First-principles data

At the PET-MAD-S 1.6 (machine-learned potential) level, the niobium phosphide NbP (space group #109) (-1% biaxial strain parallel to (001)) (remark: without LO-TO splitting) shows an ω_max(Γ) of 370 1/cm. In the lab, unstrained NbP (non-centrosymmetric body-centred tetragonal (NbAs type), I41md) shows a highest zone-centre phonon of 389.2 cm⁻¹ (single crystal, 300 K, polarized micro-Raman). According to PBEsol, the gallium aluminum arsenide Ga2AlAs3 (space group #156) (+2% [11-20] uniaxial strain) (remark: without LO-TO splitting) has an ω_max(Γ) of 361 1/cm. At the PBEsol level, zinc-blende ZnS (shear strain of +2.4% between the [001] and [110] directions) (remark: without LO-TO splitting) shows an ω_max(Γ) of 281 1/cm. In experiments on unstrained ZnS (F-43m), the highest zone-centre phonon is 277.5 cm⁻¹ (16 K, Raman scattering). According to PBE, the vanadium silicide VSi (space group #65) (remark: without LO-TO splitting) has an ω_max(Γ) of 418 1/cm. According to LDA, a freestanding sheet of Sb2Te3 (+1.6% uniaxial strain along the shortest lattice vector) (remark: without LO-TO splitting) has an ω_max(Γ) of 181 1/cm. At the r²SCAN level, ordered HgS0.5Se0.5 (space group #156) (+2% [0001] uniaxial strain) (remark: without LO-TO splitting) shows an ω_max(Γ) of 237 1/cm. At the PBEsol level, Rb2SiF6 (space group #225) (-1% [111] uniaxial strain) (remark: without LO-TO splitting) shows an ω_max(Γ) of 714 1/cm. Experiment gives unstrained Rb2SiF6 (Fm-3m) a highest zone-centre phonon of 732 cm⁻¹ (powder, infrared absorption in Nujol mull). At the PET-MAD-S 1.6 (machine-learned potential) level, the tantalum titanium carbide Ta5TiC6 (space group #47) (remark: without LO-TO splitting) shows an ω_max(Γ) of 620 1/cm.